Relaxed structures from a DFT study of Li on Si's site in Si2CN4 (Aea2)

They can include metastable forms and reference structures, such as a clean host or a free molecule. Learned potentials proposed many of the starting structures, and made any amorphous part.

A periodic cell (C12LiN48Si23, charge +1), relaxed in DD-RSH-CAM with forces of up to 0.27 eV/Å left:
84
Lattice="10.9346 0 0 5.4673 -6.963 -7.2743 5.4673 6.963 -7.2743" pbc="T T T"
C 16.325 -0.034 -14.448
C 10.652 -0.056 -13.99
N 13.624 1.195 -12.201
C 13.7 0.003 -12.063
N 13.793 -1.166 -11.913
C 19.14 0.012 -11.914
N 18.83 1.166 -11.929
N 19.411 -1.148 -11.846
N 11.749 3.077 -11.161
Si 13.233 -4.222 -9.778
Si 7.629 -4.176 -9.702
Si 10.414 -2.79 -9.677
Si 15.947 -2.773 -9.675
Si 16.982 2.86 -9.69
Si 8.809 4.132 -9.744
Si 14.268 4.119 -9.587
C 16.372 0.057 -9.485
N 16.601 1.229 -9.506
Si 11.543 2.762 -9.518
N 10.655 -1.163 -9.44
N 16.118 -1.106 -9.423
C 10.944 -0.011 -9.372
N 11.239 1.132 -9.245
N 17.096 -3.787 -9.073
N 14.381 -3.236 -8.965
N 7.57 3.214 -8.967
N 8.948 -3.291 -8.906
N 10.278 3.735 -8.909
N 15.782 3.805 -8.887
N 11.833 -3.513 -8.782
N 13.051 3.176 -8.826
Li 15.897 -4.91 -8.136
Si 13.272 -2.711 -7.798
N 13.315 -1.136 -7.389
N 10.967 -5.813 -7.307
Si 8.718 -2.746 -7.313
Si 7.696 2.845 -7.292
Si 11.339 -4.224 -7.197
C 13.394 0.047 -7.181
Si 13.19 2.861 -7.155
Si 10.415 4.117 -7.242
Si 15.954 4.194 -7.208
N 8.444 -1.135 -7.126
C 8.262 0.046 -7.128
N 8.099 1.213 -7.089
N 10.744 5.763 -7.037
N 13.486 1.195 -6.924
N 5.493 5.717 -6.842
N 4.953 -5.877 -6.57
N 12.859 -3.764 -6.516
N 6.192 3.12 -6.518
N 11.658 3.222 -6.471
N 8.907 3.775 -6.513
N 14.438 3.777 -6.463
N 10.112 -3.277 -6.445
N 6.139 -2.923 -6.327
N 7.283 -3.351 -6.23
Si 13.188 -4.14 -4.869
Si 6.025 2.779 -4.861
Si 8.748 4.161 -4.856
Si 10.42 -2.783 -4.798
Si 11.487 2.867 -4.79
Si 14.26 4.167 -4.812
Si 7.747 -4.193 -4.664
Si 5.194 -2.888 -4.702
N 10.682 -1.129 -4.691
N 5.419 -1.236 -4.569
C 5.565 -0.047 -4.599
C 10.896 0.049 -4.649
N 5.711 1.131 -4.584
N 11.09 1.22 -4.583
N 3.592 -3.272 -4.176
N 11.708 -3.673 -4.08
N 7.53 3.165 -4.113
N 13.039 3.193 -4.114
N 10.244 3.85 -4.098
N 8.961 -3.229 -3.977
N 4.832 3.724 -4.039
N 3.029 -1.196 -2.345
C 2.783 -0.025 -2.303
C 8.192 -0.046 -2.18
N 2.556 1.138 -2.235
N 8.002 1.139 -2.184
N 8.379 -1.209 -2.131

A periodic cell (C12LiN48Si23, charge -1), relaxed in DD-RSH-CAM with forces of up to 0.12 eV/Å left:
84
Lattice="10.9346 0 0 5.4673 -6.963 -7.2743 5.4673 6.963 -7.2743" pbc="T T T"
C 16.413 0.021 -14.313
C 19.134 0.029 -11.882
N 19.049 1.212 -11.94
N 13.967 -1.153 -11.815
N 19.219 -1.158 -11.78
C 13.655 0.009 -11.826
N 13.347 1.156 -11.791
N 17.09 3.079 -11.305
Si 7.762 -4.335 -9.68
Si 13.085 -4.153 -9.655
Si 11.474 2.843 -9.656
Si 14.219 4.122 -9.675
Si 15.87 -3.072 -9.611
Si 10.343 -2.787 -9.621
Si 16.919 2.639 -9.642
Si 8.703 4.045 -9.592
N 16.631 0.927 -9.456
N 10.643 -1.141 -9.391
C 16.544 -0.274 -9.414
C 10.911 0.022 -9.429
N 11.176 1.184 -9.43
N 16.473 -1.479 -9.342
N 17.012 -4.421 -9.066
N 11.597 -3.731 -8.892
N 14.356 -3.285 -8.866
N 8.834 -3.237 -8.881
N 7.485 3.06 -8.868
N 12.964 3.257 -8.882
N 10.222 3.714 -8.852
N 15.712 3.669 -8.911
N 16.46 -5.574 -8.447
N 16.313 6.095 -7.561
N 13.638 -1.076 -7.273
Si 15.93 4.361 -7.341
Si 11.459 -4.105 -7.216
Si 8.695 -2.852 -7.18
Si 14.174 -2.722 -7.206
Si 7.654 2.821 -7.173
Si 13.2 2.917 -7.219
Si 10.418 4.154 -7.208
Li 5.9 -4.081 -7.069
C 13.625 0.105 -7.134
N 11.15 -5.768 -7.008
N 8.408 -1.147 -7.046
C 8.148 0.008 -6.971
N 13.607 1.297 -6.971
N 10.747 5.806 -7.035
N 7.888 1.18 -6.857
N 12.939 -3.69 -6.455
N 10.261 -3.154 -6.47
N 6.183 3.433 -6.462
N 14.412 3.97 -6.509
N 7.586 -3.789 -6.43
N 15.579 -2.917 -6.389
N 11.679 3.248 -6.445
N 8.922 3.755 -6.446
Si 7.63 -4.121 -4.832
Si 13.156 -4.114 -4.81
Si 10.415 -2.881 -4.784
Si 4.888 -2.704 -4.78
Si 11.498 2.767 -4.804
Si 5.964 2.925 -4.821
Si 8.745 4.158 -4.776
Si 14.185 4.205 -4.801
N 11.199 1.105 -4.663
N 5.584 1.287 -4.688
C 10.998 -0.071 -4.608
N 10.806 -1.244 -4.509
C 5.397 0.111 -4.549
N 5.203 -1.052 -4.366
N 6.14 -3.684 -4.029
N 8.917 -3.252 -4.032
N 3.401 -3.184 -3.978
N 13 3.17 -4.04
N 7.472 3.25 -4.039
N 10.226 3.65 -4.029
N 4.744 3.845 -4.029
N 2.872 1.059 -2.308
N 8.469 -1.175 -2.198
C 2.86 -0.127 -2.165
C 8.169 -0.02 -2.236
N 7.871 1.136 -2.242
N 2.853 -1.299 -1.98
C 11 0.236 -0.787

A periodic cell (C12LiN48Si23, charge -2, net moment 1 μB), relaxed in DD-RSH-CAM with forces of up to 0.21 eV/Å left:
84
Lattice="10.9346 0 0 5.4673 -6.963 -7.2743 5.4673 6.963 -7.2743" pbc="T T T"
C 16.385 0.035 -14.359
C 10.872 -0.211 -14.051
N 19.384 -1.163 -11.974
C 19.146 0.008 -11.958
N 13.802 -1.145 -11.927
C 13.629 0.042 -11.873
N 18.907 1.171 -11.911
N 13.438 1.21 -11.779
Si 7.659 -4.155 -9.707
Si 13.159 -4.126 -9.687
Si 15.919 -2.915 -9.674
Si 10.402 -2.805 -9.699
Si 16.95 2.749 -9.716
Si 11.459 2.859 -9.716
Si 8.709 4.136 -9.666
Si 14.218 4.139 -9.682
N 16.22 -1.228 -9.463
N 10.742 -1.148 -9.527
C 16.428 -0.065 -9.503
C 10.937 0.028 -9.521
N 16.636 1.117 -9.509
N 11.128 1.206 -9.478
N 17.089 -3.91 -9.123
N 8.919 -3.206 -8.952
N 11.648 -3.739 -8.947
N 14.375 -3.21 -8.937
N 7.494 3.16 -8.921
N 12.951 3.246 -8.929
N 15.698 3.648 -8.935
N 10.224 3.768 -8.917
Si 11.487 -4.103 -7.269
Si 8.741 -2.864 -7.258
Si 14.209 -2.763 -7.264
N 13.567 -1.157 -7.26
Si 7.699 2.787 -7.259
Si 13.111 2.836 -7.271
Si 15.881 3.979 -7.289
Si 10.39 4.173 -7.262
Li 5.949 -4.145 -7.23
C 13.515 0.021 -7.169
N 5.463 5.628 -7.225
N 11.115 -5.754 -7.071
N 8.474 -1.164 -7.129
C 8.266 -0.003 -7.085
N 10.725 5.82 -7.06
N 8.074 1.18 -7.001
N 13.448 1.213 -7.048
N 7.643 -3.769 -6.469
N 12.986 -3.764 -6.516
N 10.31 -3.125 -6.523
N 15.615 -2.906 -6.453
N 6.182 3.133 -6.493
N 11.63 3.251 -6.505
N 8.881 3.797 -6.515
N 14.38 3.756 -6.532
N 5.38 -6.048 -6.386
Si 7.665 -4.084 -4.876
Si 13.154 -4.127 -4.853
Si 14.226 4.142 -4.861
Si 4.9 -2.761 -4.848
Si 10.415 -2.799 -4.843
Si 6.023 2.805 -4.81
Si 11.476 2.858 -4.826
Si 8.734 4.191 -4.842
N 11.117 1.202 -4.669
N 10.774 -1.157 -4.579
C 10.948 0.023 -4.643
C 5.44 0.022 -4.482
N 5.683 1.192 -4.549
N 5.2 -1.131 -4.355
N 11.641 -3.765 -4.089
N 6.163 -3.692 -4.082
N 8.925 -3.176 -4.056
N 7.523 3.215 -4.085
N 13.023 3.19 -4.142
N 4.801 3.79 -4.106
N 10.232 3.811 -4.118
N 3.421 -3.224 -4.034
N 2.688 1.161 -2.315
C 2.768 -0.019 -2.24
C 8.251 0.002 -2.192
N 7.993 1.164 -2.225
N 2.853 -1.211 -2.125
N 8.517 -1.163 -2.11

A periodic cell (C12LiN48Si23, charge -3), relaxed in DD-RSH-CAM with forces of up to 0.16 eV/Å left:
84
Lattice="10.9346 0 0 5.4673 -6.963 -7.2743 5.4673 6.963 -7.2743" pbc="T T T"
C 16.395 0.029 -14.365
C 10.729 -0.145 -14.13
N 19.385 -1.173 -11.942
N 13.862 -1.136 -11.907
C 13.645 0.042 -11.869
C 19.147 -0.004 -11.94
N 18.876 1.154 -11.877
N 13.441 1.208 -11.772
Si 7.661 -4.15 -9.713
Si 13.174 -4.12 -9.687
Si 15.923 -2.896 -9.678
Si 10.412 -2.819 -9.701
Si 16.939 2.783 -9.696
Si 11.471 2.852 -9.715
Si 8.717 4.129 -9.665
Si 14.231 4.147 -9.675
N 10.746 -1.157 -9.535
N 16.209 -1.203 -9.49
C 10.945 0.018 -9.528
C 16.409 -0.036 -9.508
N 16.604 1.148 -9.491
N 11.141 1.195 -9.479
N 17.106 -3.866 -9.124
N 11.662 -3.74 -8.941
N 8.932 -3.223 -8.948
N 14.382 -3.193 -8.935
N 7.504 3.156 -8.919
N 12.963 3.24 -8.93
N 15.715 3.706 -8.927
N 10.232 3.756 -8.915
Si 11.502 -4.107 -7.266
Si 8.741 -2.883 -7.255
Si 14.211 -2.757 -7.257
N 13.524 -1.164 -7.271
Si 7.691 2.775 -7.256
Si 13.13 2.844 -7.267
Si 15.93 4.103 -7.255
Si 10.393 4.163 -7.261
Li 5.869 -4.251 -7.23
C 13.496 0.017 -7.176
N 11.123 -5.76 -7.077
N 8.475 -1.183 -7.127
C 8.3 -0.014 -7.099
N 13.445 1.209 -7.05
N 10.735 5.814 -7.068
N 8.153 1.175 -7.033
N 5.538 5.604 -6.945
N 5.068 -5.967 -6.73
N 7.63 -3.781 -6.475
N 12.995 -3.77 -6.504
N 10.314 -3.142 -6.52
N 6.17 3.046 -6.514
N 11.632 3.244 -6.504
N 14.389 3.748 -6.533
N 8.884 3.79 -6.516
N 15.621 -2.836 -6.448
Si 7.662 -4.095 -4.88
Si 14.245 4.138 -4.875
Si 13.157 -4.148 -4.843
Si 4.902 -2.755 -4.839
Si 10.415 -2.806 -4.84
Si 6.034 2.795 -4.828
Si 11.49 2.858 -4.824
Si 8.741 4.194 -4.847
N 11.133 1.199 -4.665
N 10.762 -1.157 -4.595
C 10.949 0.022 -4.646
N 5.73 1.175 -4.505
C 5.461 0.013 -4.435
N 5.201 -1.137 -4.297
N 11.644 -3.759 -4.084
N 6.166 -3.697 -4.081
N 8.926 -3.183 -4.055
N 7.53 3.226 -4.085
N 13.037 3.184 -4.148
N 4.805 3.759 -4.099
N 10.239 3.804 -4.121
N 3.424 -3.238 -4.032
N 2.674 1.159 -2.316
C 2.765 -0.021 -2.241
C 8.245 0.011 -2.202
N 8.003 1.176 -2.237
N 2.868 -1.214 -2.138
N 8.471 -1.16 -2.143

A periodic cell (C12LiN48Si23, charge -2, net moment 1 μB), relaxed in DD-RSH-CAM with forces of up to 0.12 eV/Å left:
84
Lattice="10.9346 0 0 5.4673 -6.963 -7.2743 5.4673 6.963 -7.2743" pbc="T T T"
C 16.393 0.036 -14.355
C 10.767 -0.197 -14.235
N 19.408 -1.16 -11.969
N 13.823 -1.146 -11.928
C 13.628 0.036 -11.866
C 19.156 0.008 -11.947
N 18.905 1.168 -11.891
N 13.417 1.201 -11.762
Si 7.665 -4.158 -9.707
Si 13.171 -4.119 -9.677
Si 15.927 -2.911 -9.672
Si 10.41 -2.81 -9.689
Si 16.952 2.755 -9.712
Si 11.462 2.856 -9.708
Si 8.711 4.133 -9.658
Si 14.217 4.146 -9.682
N 16.234 -1.223 -9.479
N 10.738 -1.15 -9.524
C 16.423 -0.057 -9.504
C 10.941 0.025 -9.511
N 16.61 1.13 -9.492
N 11.139 1.202 -9.463
N 17.098 -3.905 -9.119
N 11.659 -3.738 -8.937
N 8.927 -3.22 -8.944
N 14.385 -3.198 -8.928
N 7.498 3.152 -8.913
N 12.956 3.25 -8.926
N 15.707 3.673 -8.937
N 10.226 3.764 -8.91
Si 11.497 -4.103 -7.261
Si 14.211 -2.746 -7.255
N 13.544 -1.148 -7.267
Si 7.707 2.771 -7.252
Si 13.119 2.845 -7.266
Si 15.9 3.979 -7.283
Si 10.394 4.173 -7.257
Li 5.918 -4.136 -7.234
Si 8.736 -2.884 -7.25
C 13.517 0.031 -7.169
N 5.561 5.604 -7.21
N 11.13 -5.755 -7.065
N 8.452 -1.188 -7.112
C 8.27 -0.022 -7.081
N 10.727 5.821 -7.058
N 8.108 1.167 -7.009
N 13.475 1.225 -7.041
N 5.106 -6.008 -6.751
N 7.636 -3.802 -6.471
N 12.994 -3.759 -6.508
N 10.309 -3.133 -6.519
N 6.186 3.101 -6.485
N 11.636 3.254 -6.499
N 8.887 3.786 -6.511
N 14.392 3.767 -6.527
N 15.621 -2.858 -6.442
Si 7.662 -4.096 -4.871
Si 14.236 4.143 -4.855
Si 13.158 -4.13 -4.847
Si 10.415 -2.801 -4.841
Si 4.9 -2.749 -4.831
Si 6.033 2.796 -4.8
Si 11.487 2.856 -4.822
Si 8.743 4.187 -4.84
N 11.135 1.197 -4.672
N 10.765 -1.158 -4.575
C 10.952 0.021 -4.642
N 5.708 1.181 -4.524
C 5.451 0.016 -4.44
N 5.2 -1.135 -4.295
N 11.643 -3.764 -4.087
N 6.16 -3.703 -4.079
N 8.924 -3.181 -4.056
N 7.532 3.219 -4.076
N 13.033 3.189 -4.14
N 4.809 3.783 -4.097
N 10.239 3.804 -4.114
N 3.421 -3.226 -4.026
N 2.691 1.157 -2.323
C 2.769 -0.023 -2.237
C 8.256 0.009 -2.192
N 8.005 1.172 -2.222
N 2.848 -1.215 -2.114
N 8.514 -1.158 -2.114

A periodic cell (C12LiN48Si23, net moment 1 μB), relaxed in DD-RSH-CAM with forces of up to 0.15 eV/Å left:
84
Lattice="10.9346 0 0 5.4673 -6.963 -7.2743 5.4673 6.963 -7.2743" pbc="T T T"
C 16.429 0.012 -14.311
N 13.382 1.169 -11.971
N 19.07 1.217 -11.955
C 13.683 0.01 -11.918
C 19.14 0.033 -11.882
N 19.213 -1.155 -11.765
N 13.979 -1.143 -11.847
N 10.215 -3.104 -11.3
N 17.088 3.074 -11.302
Si 7.764 -4.35 -9.695
Si 14.231 4.141 -9.653
Si 13.093 -4.147 -9.649
Si 15.88 -3.072 -9.604
Si 10.355 -2.784 -9.624
Si 16.922 2.63 -9.637
Si 11.477 2.843 -9.642
Si 8.707 4.045 -9.586
N 11.205 1.174 -9.46
C 16.554 -0.279 -9.405
C 10.914 0.019 -9.422
N 16.634 0.922 -9.449
N 16.49 -1.485 -9.329
N 10.621 -1.137 -9.347
N 17.025 -4.425 -9.055
N 11.602 -3.723 -8.886
N 14.367 -3.287 -8.856
N 8.835 -3.242 -8.879
N 7.487 3.059 -8.868
N 12.973 3.26 -8.884
N 15.722 3.669 -8.906
N 10.228 3.712 -8.849
N 16.448 -5.604 -8.503
N 16.33 6.086 -7.559
N 13.696 -1.072 -7.258
Si 15.932 4.358 -7.335
Si 11.471 -4.121 -7.218
Si 8.74 -2.775 -7.224
Si 14.193 -2.72 -7.201
Si 7.648 2.843 -7.175
Si 13.209 2.914 -7.219
Si 10.426 4.148 -7.203
Li 5.806 -4.241 -7.056
C 13.66 0.109 -7.123
N 11.179 -5.778 -7.006
N 8.353 -1.155 -6.975
N 13.618 1.3 -6.965
N 10.742 5.802 -7.031
C 8.115 0.018 -6.938
N 7.874 1.182 -6.855
N 10.22 -3.211 -6.461
N 6.182 3.43 -6.455
N 14.417 3.969 -6.507
N 7.546 -3.727 -6.421
N 12.935 -3.669 -6.448
N 15.605 -2.951 -6.381
N 11.688 3.243 -6.447
N 8.923 3.754 -6.446
Si 13.158 -4.117 -4.808
Si 10.427 -2.881 -4.777
Si 4.876 -2.695 -4.772
Si 11.502 2.768 -4.807
Si 5.965 2.931 -4.811
Si 8.759 4.142 -4.776
Si 14.187 4.216 -4.801
Si 7.638 -4.122 -4.745
N 11.205 1.106 -4.653
N 5.595 1.292 -4.672
N 10.809 -1.246 -4.554
C 11.004 -0.07 -4.623
C 5.404 0.117 -4.546
N 5.211 -1.05 -4.377
N 6.148 -3.675 -4.024
N 3.399 -3.181 -3.974
N 8.92 -3.244 -4.02
N 13.008 3.168 -4.044
N 7.477 3.262 -4.033
N 10.235 3.652 -4.022
N 2.901 1.063 -2.284
N 8.491 -1.161 -2.187
C 2.879 -0.126 -2.155
C 8.178 -0.009 -2.228
N 7.866 1.142 -2.239
N 2.862 -1.299 -1.973
C 11.013 0.217 -0.8

A periodic cell (C12LiN48Si23, charge +3), relaxed in r2SCAN with forces of up to 0.16 eV/Å left:
84
Lattice="10.9346 0 0 5.4673 -6.963 -7.2743 5.4673 6.963 -7.2743" pbc="T T T"
C 16.467 -0.029 -14.231
N 13.552 1.093 -12.02
N 19.444 -1.065 -11.758
C 19.169 0.112 -11.833
N 18.895 1.28 -11.824
C 13.807 -0.021 -11.684
N 14.109 -1.202 -11.35
N 11.571 2.962 -11.26
Si 15.269 -2.087 -10.109
Si 13.138 -4.12 -9.693
Si 16.877 2.978 -9.7
Si 14.129 4.171 -9.651
Si 10.482 -2.822 -9.637
N 10.97 -1.249 -9.638
Si 11.449 2.731 -9.555
Si 8.717 4.113 -9.634
C 16.422 0.155 -9.456
N 16.456 1.343 -9.451
N 16.369 -1.075 -9.411
C 11.027 -0.058 -9.436
N 11.124 1.115 -9.202
N 8.936 -3.241 -8.958
N 14.334 -3.021 -8.993
N 11.639 -3.851 -8.904
N 7.458 3.179 -8.934
N 12.966 3.16 -8.876
N 10.223 3.736 -8.892
N 15.674 3.939 -8.937
N 16.658 -6.061 -7.924
C 5.598 6.819 -7.368
Si 8.685 -2.834 -7.334
Si 14.289 -2.748 -7.289
Si 7.572 2.784 -7.267
Si 11.498 -4.175 -7.221
Si 13.107 2.825 -7.19
Si 10.36 4.138 -7.222
Si 15.874 4.236 -7.226
N 6.095 -3.343 -7.105
N 8.385 -1.198 -7.141
C 8.214 -0.003 -7.093
N 8.066 1.19 -6.997
N 11.262 -5.813 -6.927
N 14.195 -1.12 -6.899
C 13.854 0.048 -6.911
N 13.544 1.209 -6.867
N 10.749 5.753 -6.92
N 5.515 5.722 -6.744
N 8.765 3.845 -6.555
N 13.042 -3.682 -6.523
N 7.262 -3.585 -6.47
N 10.154 -3.282 -6.517
N 6.032 3.051 -6.511
N 11.544 3.116 -6.465
N 14.3 3.892 -6.531
N 4.982 -3.205 -6.444
Si 10.31 -2.792 -4.868
Si 8.612 4.109 -4.91
Si 14.104 4.305 -4.906
Si 7.586 -4.183 -4.788
Si 13.112 -4.051 -4.832
Si 5.909 2.688 -4.846
Si 11.398 2.832 -4.769
Si 4.987 -2.907 -4.664
N 10.582 -1.11 -4.736
C 10.822 0.051 -4.551
N 5.549 -1.345 -4.48
C 5.621 -0.14 -4.524
N 5.734 1.055 -4.499
N 11.031 1.229 -4.273
N 11.597 -3.645 -4.104
N 8.814 -3.215 -4.069
N 3.421 -3.145 -4.058
N 7.371 3.255 -4.085
N 12.915 3.291 -4.127
N 10.133 3.812 -4.128
N 4.533 3.476 -3.959
Si 3.06 2.688 -2.976
N 3.043 1.094 -2.663
C 2.972 -0.074 -2.363
N 8.199 -1.148 -2.214
C 8.205 0.05 -2.234
N 8.289 1.275 -2.229
Li 10.4 1.511 -2.216
N 2.893 -1.225 -2.045

A periodic cell (C12LiN48Si23, charge -1), relaxed in r2SCAN with forces of up to 0.14 eV/Å left:
84
Lattice="10.9346 0 0 5.4673 -6.963 -7.2743 5.4673 6.963 -7.2743" pbc="T T T"
C 16.416 0.029 -14.291
C 19.136 0.034 -11.861
N 19.099 1.234 -11.922
N 13.961 -1.173 -11.769
C 13.658 0.003 -11.778
N 19.176 -1.168 -11.74
N 13.358 1.167 -11.72
N 10.231 -3.071 -11.326
N 17.078 3.044 -11.332
Si 7.77 -4.341 -9.692
Si 13.085 -4.147 -9.669
Si 16.927 2.627 -9.659
Si 11.473 2.857 -9.675
Si 14.229 4.118 -9.693
Si 15.884 -3.074 -9.624
Si 10.339 -2.777 -9.632
Si 8.699 4.048 -9.605
C 16.571 -0.287 -9.402
C 10.898 0.035 -9.397
N 16.618 0.93 -9.44
N 11.141 1.216 -9.394
N 16.541 -1.507 -9.323
N 10.651 -1.144 -9.344
N 17.012 -4.428 -9.091
N 11.587 -3.739 -8.914
N 14.354 -3.262 -8.894
N 8.822 -3.214 -8.908
N 7.506 3.018 -8.891
N 12.979 3.237 -8.911
N 15.729 3.675 -8.93
N 10.236 3.759 -8.88
N 16.414 -5.561 -8.439
N 16.323 6.082 -7.539
Si 15.928 4.358 -7.353
N 13.589 -1.079 -7.295
Si 11.459 -4.09 -7.228
Si 8.672 -2.873 -7.196
Si 14.177 -2.706 -7.232
Si 7.65 2.817 -7.184
Si 13.207 2.923 -7.239
Si 10.421 4.154 -7.222
Li 5.867 -4.135 -7.062
C 13.629 0.116 -7.135
N 11.125 -5.742 -6.975
N 8.348 -1.182 -7.011
N 10.779 5.795 -7.005
C 8.11 -0.005 -6.934
N 13.665 1.319 -6.945
N 7.871 1.183 -6.803
N 7.598 -3.876 -6.469
N 12.957 -3.701 -6.48
N 10.262 -3.117 -6.499
N 11.674 3.22 -6.474
N 6.176 3.426 -6.481
N 8.914 3.771 -6.467
N 14.401 4.003 -6.53
N 15.602 -2.859 -6.425
Si 7.624 -4.133 -4.851
Si 13.158 -4.108 -4.827
Si 10.414 -2.889 -4.802
Si 4.887 -2.686 -4.8
Si 11.505 2.76 -4.824
Si 5.963 2.937 -4.835
Si 8.758 4.149 -4.787
Si 14.186 4.213 -4.812
N 5.534 1.314 -4.677
C 11.013 -0.085 -4.586
N 11.186 1.109 -4.649
N 10.853 -1.275 -4.462
C 5.381 0.123 -4.52
N 5.213 -1.055 -4.306
N 6.124 -3.696 -4.059
N 8.9 -3.232 -4.061
N 13.019 3.142 -4.066
N 7.484 3.229 -4.062
N 10.249 3.665 -4.051
N 3.385 -3.144 -4.004
N 2.918 1.066 -2.29
N 8.465 -1.191 -2.171
C 8.171 -0.021 -2.219
N 7.877 1.15 -2.218
C 2.854 -0.132 -2.142
N 2.797 -1.317 -1.937
C 11.007 0.222 -0.797

A periodic cell (C12LiN48Si23, charge -1, net moment 2 μB), relaxed in DD-RSH-CAM:
84
Lattice="10.9346 0 0 5.4673 -6.963 -7.2743 5.4673 6.963 -7.2743" pbc="T T T"
C 16.391 0.036 -14.354
C 10.774 -0.207 -14.258
N 19.387 -1.165 -11.972
C 19.149 0.007 -11.95
N 13.858 -1.151 -11.892
C 13.649 0.032 -11.861
N 18.907 1.168 -11.891
N 13.432 1.196 -11.782
Si 7.746 -4.17 -9.737
Si 13.159 -4.132 -9.682
Si 10.419 -2.79 -9.695
Si 15.862 -2.825 -9.698
Si 16.961 2.773 -9.715
Si 11.462 2.86 -9.717
Si 8.718 4.12 -9.665
Si 14.219 4.143 -9.689
N 10.735 -1.142 -9.521
C 10.936 0.034 -9.512
C 16.476 -0.049 -9.48
N 16.652 1.126 -9.491
N 11.131 1.21 -9.467
N 16.309 -1.228 -9.432
N 17.137 -3.798 -9.055
N 11.652 -3.735 -8.94
N 8.921 -3.209 -8.944
N 14.386 -3.206 -8.93
N 7.5 3.161 -8.909
N 12.956 3.25 -8.935
N 15.703 3.655 -8.937
N 10.228 3.773 -8.917
Si 11.496 -4.106 -7.262
N 13.544 -1.151 -7.283
Si 13.119 2.839 -7.279
Si 15.895 3.962 -7.284
Si 10.395 4.179 -7.264
Si 8.743 -2.875 -7.234
Si 14.204 -2.743 -7.246
C 13.511 0.027 -7.178
Si 7.708 2.772 -7.248
N 5.549 5.591 -7.23
N 11.124 -5.754 -7.071
Li 5.891 -4.183 -7.142
N 8.455 -1.186 -7.117
C 8.272 -0.019 -7.081
N 10.725 5.821 -7.051
N 8.104 1.167 -7.009
N 13.461 1.219 -7.044
N 5.126 -6.015 -6.784
N 7.635 -3.802 -6.481
N 12.995 -3.764 -6.512
N 10.311 -3.133 -6.517
N 6.186 3.1 -6.484
N 11.636 3.253 -6.506
N 8.892 3.786 -6.507
N 14.387 3.755 -6.53
N 15.62 -2.861 -6.448
Si 7.665 -4.097 -4.877
Si 13.161 -4.132 -4.851
Si 14.237 4.152 -4.867
Si 10.418 -2.802 -4.839
Si 4.904 -2.745 -4.836
Si 6.025 2.792 -4.801
Si 11.487 2.846 -4.847
Si 8.733 4.181 -4.842
N 10.771 -1.152 -4.583
C 10.956 0.024 -4.625
N 11.14 1.205 -4.615
N 5.688 1.188 -4.507
C 5.446 0.018 -4.438
N 5.204 -1.134 -4.302
N 11.647 -3.762 -4.088
N 6.161 -3.706 -4.09
N 8.925 -3.181 -4.063
N 7.526 3.215 -4.076
N 13.025 3.195 -4.133
N 4.8 3.783 -4.096
N 10.242 3.785 -4.098
N 3.423 -3.223 -4.034
N 2.565 1.146 -2.289
C 2.713 -0.036 -2.227
C 8.261 0.006 -2.19
N 8.016 1.172 -2.212
N 2.85 -1.214 -2.127
N 8.522 -1.159 -2.119

A periodic cell (C12LiN48Si23, net moment 3 μB), relaxed in DD-RSH-CAM with forces of up to 0.19 eV/Å left:
84
Lattice="10.9346 0 0 5.4673 -6.963 -7.2743 5.4673 6.963 -7.2743" pbc="T T T"
C 16.403 0.022 -14.346
C 10.736 -0.174 -14.243
N 19.383 -1.16 -11.947
N 13.854 -1.149 -11.886
C 13.645 0.033 -11.875
C 19.145 0.008 -11.932
N 18.907 1.173 -11.88
N 13.426 1.198 -11.814
Si 7.743 -4.171 -9.741
Si 13.151 -4.149 -9.699
Si 10.419 -2.802 -9.692
Si 15.859 -2.813 -9.713
Si 11.469 2.83 -9.685
Si 16.952 2.775 -9.705
Si 8.715 4.115 -9.651
Si 14.219 4.143 -9.685
N 10.752 -1.161 -9.499
C 10.948 0.014 -9.489
C 16.462 -0.048 -9.455
N 16.637 1.125 -9.495
N 16.287 -1.228 -9.364
N 11.145 1.189 -9.44
N 17.131 -3.786 -9.064
N 11.657 -3.745 -8.935
N 8.922 -3.218 -8.943
N 14.377 -3.211 -8.939
N 7.496 3.159 -8.911
N 12.963 3.242 -8.927
N 15.703 3.669 -8.932
N 10.232 3.765 -8.918
Si 11.484 -4.129 -7.264
Si 14.118 -2.739 -7.302
Si 13.124 2.864 -7.268
Si 15.893 3.992 -7.284
Si 10.396 4.172 -7.261
Li 5.968 -4.274 -7.198
Si 8.746 -2.859 -7.24
N 13.669 -1.127 -7.228
Si 7.705 2.779 -7.247
N 5.519 5.63 -7.225
N 11.141 -5.768 -7.056
N 8.473 -1.173 -7.127
C 8.277 -0.008 -7.085
C 13.581 0.058 -7.141
N 8.089 1.174 -7.004
N 13.49 1.236 -7.023
N 10.735 5.811 -7.049
N 16.014 -5.983 -6.76
N 13 -3.763 -6.505
N 7.608 -3.743 -6.468
N 10.309 -3.15 -6.514
N 6.184 3.127 -6.491
N 11.634 3.24 -6.506
N 8.892 3.789 -6.512
N 14.388 3.775 -6.523
N 15.581 -3.006 -6.432
Si 7.677 -4.096 -4.875
Si 14.233 4.156 -4.856
Si 13.14 -4.143 -4.832
Si 4.92 -2.777 -4.752
Si 10.412 -2.799 -4.838
Si 6.027 2.815 -4.815
Si 11.483 2.84 -4.845
Si 8.732 4.186 -4.849
N 10.77 -1.154 -4.594
C 5.458 0.023 -4.562
C 10.949 0.023 -4.624
N 5.686 1.188 -4.565
N 11.13 1.204 -4.606
N 5.222 -1.144 -4.509
N 11.64 -3.758 -4.079
N 6.164 -3.73 -4.066
N 8.923 -3.183 -4.058
N 7.526 3.213 -4.084
N 13.022 3.19 -4.135
N 4.798 3.776 -4.093
N 10.242 3.793 -4.103
N 3.425 -3.231 -4.034
N 2.53 1.142 -2.267
N 2.882 -1.212 -2.152
C 2.711 -0.036 -2.228
C 8.258 0.001 -2.194
N 8.019 1.168 -2.218
N 8.51 -1.164 -2.121
